Task: estimate the vdW-DF2 result for cubic TiZnF₆ (Fm-3m).
Answer: mean atomic volume 15.6 Å3/atom

In experiments on CO2 (alpha-CO2 (cubic), Pa-3), the highest zone-centre phonon is 2344 cm⁻¹ (film, 65 K, infrared transmission spectroscopy).
Task: estimate the HSE06+D3 result for CO₂-III (Cmce) (+2.25% equibiaxial strain in (010), other strain components zero) (remark: without LO-TO splitting).
Answer: maximum zone-center phonon frequency (no LO-TO splitting) 2452 cm^-1

Task: estimate the r2SCAN result for tetragonal V₅TiC₄ (P4/m).
Answer: mean atomic volume 9.5 Å3/atom

Q: What does r2SCAN+rVV10 give for orthorhombic GaBN₂ (Aem2)?
A: The a is 5.811 Å, the b-axis lattice constant is 6.116 Å, the c is 4.792 Å, the mass density is 4.233 g/cc, the mean nearest-neighbour (NN) spacing is 1.552 Å and the shortest B–neighbor distance in the first coordination shell is 1.454 Å.

Measurements on LuSF (R-3m) find a volume of 18.72 Å³/atom (diffraction).
Task: estimate the PET-OMAD-S+D3(BJ) (machine-learned potential) result for LuSF (P4/nmm).
Answer: mean atomic volume 14.7 Å3/atom

Q: What does r2SCAN give for orthorhombic Ta₃Hf₃Si₄ (Amm2) (uniaxial [100] strain of +2%)?
A: The calculated energy gap is 0.00 eV.

Task: estimate the BLYP result for orthorhombic Bi₂CdSr₂ (Cmc2₁) (remark: doubtful: it includes the strain energy of another functional's geometry).
Answer: E_form -0.76 eV per atom

Task: estimate the HSE06 result for tetragonal Ga₁₂AuPtSr₂ (I4/mmm).
Answer: mean atomic volume 20.0 Å3/atom

Task: estimate the r2SCAN result for cubic GaPdCr₆ (Pm-3).
Answer: a 4.581 Å, mass density 8.430 g/cc and mean nearest-neighbour (NN) spacing 2.254 Å

Task: estimate the r2SCAN result for monoclinic Bi₂Ru (C2/m).
Answer: density of states N(E) averaged over approximately EF ± 0.2 eV 0.585 states/eV per atom

Q: What does PBEsol+SOC give for orthorhombic Ir₂FeCr (Pmmm) (remark: doubtful)?
A: The density of states N(E) averaged over approximately EF ± 0.2 eV is 0.983 states/eV per atom, the maximum local spin moment is 2.731 μB and the highest atom-resolved orbital moment mL in absolute value is 0.097 μB.

Q: What does SevenNet-l3i5 (machine-learned potential) give for Y2PtZn (P4/mmm) (on the lattice of Y2NiZn)?
A: The Voigt–Reuss–Hill shear modulus is 25.14 GPa, the VRH Young's modulus is 69.65 GPa, the elastic constant C11 is 131.4 GPa, the elastic constant C12 is 87.83 GPa, the elastic constant C13 is 87.83 GPa and the elastic constant C33 is 120.6 GPa.

Task: estimate the RS-DDH result for CsK2MnS4 (I-42m).
Answer: calculated energy gap 2.66 eV

Task: estimate the OFR2 result for tetragonal Mn₂LaBaS₅ (P4/mmm).
Answer: calculated energy gap 0.00 eV

Q: What does optB86b-vdW give for tetragonal NiLuP₂ (P4/nmm)?
A: The density of states N(E) averaged over approximately EF ± 0.2 eV is 0.711 states/eV per atom.

Q: What does PBEsol+SOC give for tetragonal Fe₃N₂ (I4/mmm) (antiferromagnetic order between adjacent (110) planes) (remark: doubtful: it includes the strain energy of another functional's geometry)?
A: The total energy with respect to the ferromagnetically initialised solution is 57.73 meV per Fe atom.

Q: What does LDA give for triclinic C₄H₄TlI₃N₂ (P-1) (at 4 gigapascals)?
A: The calculated energy gap is 1.27 eV.

Task: estimate the BEEF-vdW result for Sc3Se2S2 (C2/m).
Answer: density of states N(E) averaged over approximately EF ± 0.2 eV 0.466 states/eV per atom

Q: What does SOGGA give for IrCo3Ni (Imm2)?
A: The magnetic moment is 0.00 μ_B/atom.

Task: estimate the SCAN result for L10 RhV (remark: doubtful: it includes the strain energy of another functional's geometry).
Answer: E_form -0.46 eV per atom

Experimentally, CsBrF6 (R-3) has a volume of 17.48 Å³/atom (diffraction).
Q: What does AM05 give for CsBrF6 (R-3m)?
A: The mean atomic volume is 19.0 Å3/atom.

Q: What does HSE06 give for AlO (P41212)?
A: The calculated minimum direct band gap is 4.124 eV.

Task: estimate the HISS result for orthorhombic Ru₄Zr₂HfGe₄ (Immm).
Answer: mean atomic volume 16.1 Å3/atom

Q: What does GW (G0W0 from LDA) give for cubic ScF₃ (Pm-3m) (uniaxial [110] strain of -1%)?
A: The calculated energy gap is 11.18 eV.